crystal	space group	system	method	remark	result	experiment
hexagonal PbZnSe2	P-6m2	-	PBEsol	doubtful: it includes the strain energy of another functional's geometry	formation energy -0.35 eV/atom	-
orthorhombic TiTaSi4	F222	ε_[100] = -0.8%, uniaxial	MACE-MPA-0 (machine-learned potential)	-	energy relative to the unstrained cell 0.880 meV/atom; uniaxial stress, positive in tension -2.458 GPa	-
cubic MnN2O6	Pa-3	ε_[111] = +2%, uniaxial	PBEsol	-	volume 12.5 Å³/atom	unstrained MnN2O6 (Pa-3): volume 11.85 Å³/atom (diffraction)
monoclinic Ir2Au2Ga3Sn3	Pm	-	LDA	-	formation energy -0.22 eV/atom	-
tetragonal HfZrVN3	I4mm	-	PBEsol	-	density 9.315 g/cm³; mean distance to the nearest neighbour 2.146 Å; lattice constant a 3.121 Å; lattice constant c 13.28 Å; mean distance from the V site to its 6 nearest neighbours 2.205 Å	-
rhombohedral Sn2CGe	R3m	-1.5% equibiaxial strain in (10-10)	LDA	-	density of states within about 0.2 eV of the Fermi level 0.160 states/eV per atom; mean Fermi velocity 4.123 10⁵ m/s; energy relative to the unstrained cell 4.393 meV/atom; mean in-plane stress, positive in tension -2.228 GPa	-
Bi-II	-	-	PBEsol	-	shortest distance from Bi to another atom 3.177 Å	-
Hg4Te3Se	P-43m	-	Stillinger-Weber (force field)	-	longitudinal speed of sound in a polycrystal 2.820 km/s; transverse speed of sound in a polycrystal 1.368 km/s; elastic Debye temperature 143.8 K	-
Li3Hg2SbO6	C2/m	-	LDA	-	hole mass (harmonic mean over directions) 1.189 m_e	-
YScGaN3	P3m1	-	MACE-MPA-0 (machine-learned potential)	-	bulk modulus 171 GPa	-
rhombohedral Pb5C4Ge	R3m	-	PET-MAD-S 1.6 (machine-learned potential)	-	bulk modulus 68 GPa	-
RhCu	P-6m2	-1% biaxial strain in the (0001) plane	PBEsol	-	volume 12.5 Å³/atom	-
monoclinic Ta4NbWCN5	Pm	-	PBE	-	volume 11.5 Å³/atom	-
rhombohedral GdTaP2Cl2	R-3m	-	PET-OMat-S (machine-learned potential)	-	formation energy -0.68 eV/atom	-
trigonal HfPI	P3m1	-	LDA	-	formation energy -0.96 eV/atom	-
ordered Sn0.5Ge0.5Bi2Te4	-	atomically thin sheet	PBE	doubtful	electron affinity 5.02 eV	-